{"formula": "bismuth nickelate", "sg": "R3c", "case": "moments aligned ferromagnetically", "xc": "DFT (LDA)", "volume per atom [Å³ per atom]": 11}
{"formula": "Heusler ZrCu2Al", "sg": "Fm-3m", "xc": "MACE-MPA-0 (machine-learned potential)", "volume per atom [Å³ per atom]": 15}
{"formula": "cubic perovskite strontium titanate", "case": "biaxially strained by +0.8% in the (110) plane", "xc": "PET-OMAD-S (machine-learned potential)", "volume per atom [Å³ per atom]": 12, "lab value": "unstrained SrTiO3 (Pm-3m): volume = 11.91 Å³/atom (diffraction)"}
{"formula": "Al1 As1 In1 N1", "sg": "R3m", "xc": "PET-MAD-S 1.6 (machine-learned potential)", "volume per atom [Å³ per atom]": 18}
{"formula": "S2 Se1 Sn2 Te1", "sg": "P3m1", "xc": "DFT (LDA)", "volume per atom [Å³ per atom]": 25}
{"formula": "Al5 As3 In1 N3", "sg": "P3m1", "case": "at 4 GPa", "xc": "PBE+D3(BJ)", "volume per atom [Å³ per atom]": 16}
{"formula": "Au1 S2 Sb1", "sg": "R-3m", "xc": "DFT-PBE", "volume per atom [Å³ per atom]": 21}
{"formula": "Cu1 O1 Rb1", "sg": "I4/mmm", "case": "initial space group I4/m", "xc": "MACE-MPA-0 (machine-learned potential)", "volume per atom [Å³ per atom]": 23, "lab value": "volume = 22.04 Å³/atom (diffraction)"}